| compound | space group | theory | remark | formation energy per atom [eV atom⁻¹] | measured |
|---|---|---|---|---|---|
| Si₂Sb₃AsO₁₄ | P3 | SevenNet-0 (machine-learned potential) | - | -1.5 | - |
| ordered Ge₀.₅Si₀.₅O₂ | P4̄2₁m | GGA-PBE | doubtful: it includes the strain energy of another functional's geometry | -1.9 | - |
| FeCo2Pt | C2/m | LDA | - | 0.0 | - |
| Ga₇Te₁₀ | R32 | SevenNet-l3i5 (machine-learned potential) | - | -0.3 | formation enthalpy -958 kJ/mol (relying on a tabulated enthalpy of Ga₂Te₃, at 298 K, by the electromotive force method) |